Calculated properties

Compound, Symmetry, Case, Theory, Result, measured
V₁₂O₂₉, #6, -, r2SCAN+U, E_f -2.3 eV per atom, -
Cu₂ZnSiSe₂S₂, #5, -, HSE06, HSE06 maximum zone-center phonon frequency without the non-analytical term correction 497 cm⁻¹; HSE06 I_IR of the most intense line 500 km/mol per formula unit; HSE06 total integrated infrared absorption intensity per unit volume 12.37 km/mol per Å³; HSE06 IR intensity ratio I_max/ΣI 26 %, -
Na₄Sc₃InSi₈O₂₄, #3, -, r2SCAN, incompressibility 111 GPa, -
ZrRh, Pnma, -, r2SCAN, magnetization M 0.0 μ_B/atom, -
Lu₂GeO₅, #15, -, HSE06, calculated electronic band gap 5.5 eV, -
PtIn₆Ga₂O₈, #225, -, Boltzmann equation in r2SCAN, "fraction of the phonon thermal conductivity carried by interband tunneling at 300 K (r2SCAN BTE) 4.00 %; ratio of κ_L in the most conductive direction to that in the least conductive at 300 K (Boltzmann transport, r²SCAN) 1.00; lattice contribution to the thermal conductivity along the least conducting axis at 300 K, calculated by solving the BTE with the r²SCAN functional 11.53 W/m-K; mean phonon Γ/ω (r2SCAN, 300 K) 2.1 %; average lattice thermal conductivity at 300 K from the Boltzmann transport equation with r2SCAN 11.53 W/m-K", -
CaZnFe₂Ti₄O₁₂, #71, -, r2SCAN+U, mass per unit volume 4.79 g/cm3; E_hull (compound itself excluded from the hull) 34 meV atom⁻¹, -
La2Pt4Ga3, Cmce, -, linear response in r2SCAN, electron-phonon mass enhancement parameter λ 1.13, -
AgGaSnSe₄, #82, -, r2SCAN's bands fitted to HSE06's (with spin-orbit coupling), E_g of the adopted band structure in HSE06 with spin-orbit interaction 1.76 eV, -
SrZrGeO₅, #15, -, "r2SCAN with the gap of HSE06, with independent particles", highest principal refractive index n_max (λ → ∞) 1.87; E_0 (Wemple-DiDomenico model) 10.0 eV, -
HfNiAu, #62, -, r2SCAN, E_f -0.5 eV per atom, -
Ti₂Cu, #139, -, r2SCAN, shear modulus 61 GPa; Young's modulus (Y) 158 GPa, -
Al₂CO (aluminum monoxycarbide), #166, -, "AMSET without the carriers' screening of phonons (r2SCAN's bands fitted to HSE06's, with spin-orbit coupling)", "fraction of electron scattering due to polar phonons in the pure crystal at 600 K 98 %; n-type power factor anisotropy at 600 K (AMSET, best-axis peak over worst-axis value at the same doping) 1.6; maximum n-type power factor along the best axis at 600 K (AMSET) 3.9 μW/(cm K²); n-type electrical conductivity from AMSET at a carrier density of 10¹⁹ cm⁻³ and T = 600 K 69 S/cm; μ_e (n = 10¹⁹ cm⁻³, 600 K, AMSET) 43 cm²/(V s)", -
Al₄SnO₈, #12, -, HSE06, atomic volume 11 Å³/atom, -
MnAsO₄ (manganese(III) arsenate), #14, -, Boltzmann equation in the hybrid HSE06, "relative weight of the Wigner coherence term in κ_lat at 300 K (BTE with the HSE06 hybrid functional) 17.57 %; mean phonon Γ/ω (HSE06, 300 K) 3.4 %", -
LiTaTeO₆, #146, -, r2SCAN+rVV10, calculated Kane energy E_P of the lowest direct interband transition 0.12 eV, -
BaCu₂SnS₄ (CBTS), #152, (0001) face, r2SCAN+rVV10, surface energy σ 0.7 J/m², -
Zr₄Ir₂N, #227, -, r2SCAN, charge-current spin polarization P_j (majority spin positive) 0.00 %; minimum plasma frequency over all directions 2.15 eV; largest principal plasma frequency 2.15 eV; resistivity–MFP product 23.9 10⁻¹⁶ Ω m²; resistivity times electron mean free path along the axis where the product is smallest 23.9 10⁻¹⁶ Ω m²; highest ρλ among the transport axes 23.9 10⁻¹⁶ Ω m², -
Sb₂AsS₂, #12, -, HSE06+D3, E_f -0.2 eV per atom, -
SrCaNi(PO₄)₂, #2, -, r2SCAN+U, maximum local moment m_max 1.71 μ_B; μ_0M 0.00 T; magnetic energy difference ΔE = E_other − E_FM (lowest-energy other order) -1 meV per magnetic atom, -
A15 Mo₃Pt, #223, -, r2SCAN, atomic volume 15 Å³/atom, volume = 15.50 Å³/atom (diffraction)
ZnMnGa₄Se₈, #81, -, HSE06, calculated minimum vertical gap between the valence and conduction bands 2.59 eV; calculated energy gap including spin-orbit interaction 2.53 eV, -
Cu₄AuAl, #12, -, r2SCAN, atomic volume 13 Å³/atom, -
Ba2SnS4, P21/c, -, r2SCAN, "max. principal κ_L (300 K, BTE, r2SCAN) 0.52 W/m-K", -
Ta3Ni7, C2/m, -, "Meep, on r2SCAN+rVV10", wire grid polarizer contrast ratio at 193 nm 15.6 dB; wire-grid polarizer transmittance at 193 nm 32 %, -
ZnInAsTe, #160, -, "strained cells' levels (r2SCAN, without spin-orbit coupling)", CBM deformation potential E_def 6.1 eV, -
Na₃NbO₄ (sodium orthoniobate), #31, -, r2SCAN+U, "a-axis lattice thermal conductivity κ_lat at 300 K (r2SCAN+U, phonon BTE) 6.23 W/m-K; κ_lat,b (300 K, BTE, r²SCAN+U) 4.55 W/m-K; κ_ph ∥ c (300 K, BTE, r2SCAN with Hubbard U) 6.66 W/m-K; maximum directional κ_L at 300 K from the r2SCAN+U phonon Boltzmann transport equation 6.66 W/m-K; mean free path at which the normalized cumulative κ_ph reaches 0.5 at 300 K in r²SCAN+U BTE calculations 28.6 nm; average lattice thermal conductivity of the isotopically pure crystal at 300 K (BTE, r2SCAN+U) 5.82 W/m-K", -
Zn₃Te₂Se, #44, "temperature: 900, bands: hse06, carriers: holes, doping: 19", "AMSET without the carriers' screening of phonons (r2SCAN's bands fitted to HSE06's, with spin-orbit coupling)", p-type carrier mobility at 900 K computed with AMSET 17 cm²/(V s); AMSET hole mobility along the second-best axis at 900 K 15 cm²/(V s); fraction of hole scattering due to polar phonons in the pure crystal at 900 K 93 %; inverse hole lifetime due to polar phonons in the impurity-free crystal at 900 K 163.2 per ps; AMSET carrier mobility at a p-type doping level of 10¹⁹ cm⁻³ and T = 900 K 15 cm²/(V s); p-type conductivity at p = 10¹⁹ cm⁻³ and 900 K (AMSET) 24 S/cm, -
BaTiO3, Amm2, -, r2SCANh, ε_inf 4.96; min ω_opt(Γ) -62 cm⁻¹; highest zone-centre vibrational frequency including the LO shift 736 cm⁻¹, "BaTiO3 (P4mm): electronic permittivity = 5.76 (approximate, square of visible refractive index 2.4)"
CaS₃ (calcium trisulfide), #41, -, r2SCAN+rVV10, mass per unit volume 2.58 g/cm3; E_hull (compound itself excluded from the hull) 88 meV atom⁻¹; atomization energy per atom 4.02 eV per atom, -
AlAsO₃ (aluminum arsenite), #148, -, "r2SCAN+rVV10, from the elastic constants", longitudinal sound velocity v_l (polycrystalline average) 5.16 km/s; polycrystalline transverse sound velocity 3.06 km/s; Θ_D (elastic) 315 K, -
Sc₆RhTe₂, #189, -, r2SCAN, mean imaginary relative permittivity ε″ due to interband transitions in the 800–2500 nm range 32.9; average 700–1350 nm optical absorption per particle volume for a small spherical nanoparticle in water 6.1 μm² per μm³; average 400–700 nm optical absorption per particle volume for a small spherical nanoparticle in water 18.8 μm² per μm³, -